DFT results

Calculations on Zn5SSe2Te2 in No. 8 with HSE06@PBE yield a calculated widest gap near the Fermi level of 1.257 eV and a calculated gap between filled and empty levels of 1.257 eV.
Calculations on a 2D slab of ordered W0.5Mo0.5Se2 in No. 51 (1 layer) with HSE06@PBE yield a calculated smallest direct gap of 2.064 eV. In experiments on bulk W0.5Mo0.5Se2 (alloy, P63/mmc), the smallest direct gap is 1.56 eV (optical absorption at room temperature).
Calculations on a neutral F self-interstitial (F_i) in cubic aluminium fluoride (32-atom cell, F-rich) with DFT-PBEsol yield a formation energy of 1.62 eV.
Calculations on a Ga-for-Sn substitution (Ga_Sn) (site 2 of 2) in Sn2TiS3Se3 in No. 156 (1 in 8) with DFT (LDA) (remark: doubtful: it includes the strain energy of another functional's geometry) yield a substitution energy of 0.11 eV.
Calculations on the (010) surface of Cd3ZnSSe3 in Cm (10.4 Å film) with PET-OMat-S (machine-learned potential) yield a surface energy of 0.20 J/m2.
Calculations on Ag3KSe2 (110) in No. 12 (12.7 Å film) with PBE+D3(BJ) yield an electron affinity of 3.28 eV.
Calculations on Si4Ge3C in P3m1 with rSCAN (remark: doubtful: it includes the strain energy of another functional's geometry) yield an energy of mixing from SiC and SiGe in the P63mc structure of 362.1 meV/atom.
Calculations on a sheet of CoPAs2Cl2 in C2 (1 layer) with DFT (LDA) yield a magnetic moment of 0.17 μB/atom.
Calculations on the (010) surface of Ni2CuAl3 in Cmmm (12.3 Å film) with DFT-PBE yield a density of states within about 0.2 eV of the Fermi level of 0.365 states/eV per atom.
Calculations on wurtzite zinc sulphide in No. 186 with DFT-PBEsol yield a volume of 19.2 Å³/atom. In the lab, it shows a volume of 19.81 Å³/atom (diffraction).
With PET-MAD-S 1.6 (machine-learned potential), we obtain for Sn2Bi2AuPt3 in No. 156 a shear modulus (Hill average) of 28.69 GPa, a Young's modulus (Hill average) of 78.25 GPa and a highest zone-centre vibration of the computed cell of 168.8 cm⁻¹.
With DFT-PBEsol, we obtain for a film with its surfaces parallel to the (0001) planes of Al2O3 (aluminum oxide) (about 11 Å thick, with Sc for the outermost Al) an ionization potential of 3.03 eV.
Calculations on a (001) slab of cassiterite (tin dioxide) (8.0 Å film) with PBE0@PBE yield an ionization potential of 8.25 eV. Experiment gives SnO2 (P42/mnm) an ionisation energy of 7.9 eV.
Calculations on wurtzite indium antimonide (10-10) in No. 186 (4.0 Å film) with DFT-PBE yield an electron affinity of 3.75 eV. Experiment gives InSb (F-43m) an electron affinity of 4.59 eV.
Calculations on a neutral Ga-on-P antisite defect (Ga_P) in zinc-blende gallium phosphide (32-atom cell, P-rich) with r2SCAN+D3(BJ) (remark: doubtful: it includes the strain energy of another functional's geometry) yield a formation energy of 4.10 eV.
With r2SCAN+D3(BJ)-ATM, we obtain for In4Ga4As4BiSb3 in No. 160 a volume of 28.7 Å³/atom.